DFT-PBE gives AuHf2 (space group I4/mmm, tetragonal) an E_form of -0.45 eV per atom.
DFT-PBEsol predicts that ordered Ta0.75Nb0.25C (space group P4/mmm, tetragonal) has an E_form of -0.67 eV per atom.
DFT-PBEsol gives CN2Nb2V (space group I4/mmm, tetragonal) an E_form of -0.96 eV per atom.
PET-OMat-S (machine-learned potential) gives Ga2AlP3 (space group I-4m2) an E_form of -0.49 eV per atom.
PET-OMAD-S (machine-learned potential) predicts that CsCl-type MgY has an E_form of -0.10 eV per atom. Experiment gives it a formation enthalpy of -25.3 kJ/mol, or -0.131 eV per atom (by calorimetry).
PET-MAD-S 1.6 (machine-learned potential) predicts that alpha-N2SZr2 has an E_form of -2.02 eV per atom.
DFT-r2SCAN predicts that C2Hf2NZr (space group P-3m1, trigonal) (remark: doubtful: it includes the strain energy of another functional's geometry) has an E_form of -1.48 eV per atom.
DFT (LDA) gives ordered InP0.75As0.25 (space group P-4m2, tetragonal) (remark: doubtful: it includes the strain energy of another functional's geometry) an E_form of -0.20 eV per atom.